First-principles data

compound	space group	case	method	remark	result	observed
LaLu3O6	No. 146	-	r2SCAN meta-GGA	-	atomic volume 14.4 Å³ per atom	-
Ba2ZrSnO6	No. 225	-	DD-PBE0	-	calculated bandgap 6.45 eV	BaZr0.5Sn0.5O3 (alloy, Pm-3m): band gap 4.2 eV (UV-vis diffuse reflectance at room temperature)
2H-YCuO2	P63/mmc	at 10 GPa	SCAN+rVV10	-	atomic volume 14.2 Å³ per atom	-
Zr2TiNbN4	No. 139	-	SevenNet-0 (machine-learned potential)	-	Voigt–Reuss–Hill shear modulus 93.79 GPa; aggregate Young's modulus Y (VRH) 253.2 GPa; elastic stiffness constant C11 531.8 GPa; elastic stiffness constant C12 155.4 GPa; elastic stiffness constant C13 158.7 GPa; elastic stiffness constant C33 523.7 GPa	-
LaAgAu3	No. 44	-	PET-OMat-S (machine-learned potential)	doubtful: the cell and its end members may not have kept one structure	mixing energy relative to LaAu4 and LaAg4 in the I4/mmm structure -24.11 meV atom⁻¹	-
VWSe2Te2	No. 187	-	r2SCAN+rVV10	-	ρ 7.762 g/cc; mean distance to the closest neighbouring atom 2.613 angstrom; unit-cell edge length a 3.428 angstrom; c lattice constant 13.62 angstrom; ⟨d⟩ from the V site to its 6 NNs 2.666 angstrom	-
InVO4	No. 30	-	DFT (PBEsol)	-	calculated direct band gap 2.345 eV	-
Sc3ZnAl2	No. 123	ε_biax = +3% in the (110) plane	r2SCAN meta-GGA	without LO-TO splitting	top zone-centre optical mode 277 1/cm	-
RbLi2BN2	No. 139	-	HSE06 hybrid DFT	-	calculated direct band gap 4.851 eV	-
Ni2CuAl3	P-3m1	-	DFT (PBEsol)	-	E_form -0.54 eV per atom	-
ordered ZnS0.8Te0.2	No. 156	under uniaxial strain of -1% in the [1-100] direction	HSE12s	-	calculated bandgap 1.07 eV	-
CaLaNi	Cmcm	-	HSE06 hybrid DFT	-	atomic volume 29.8 Å³ per atom	-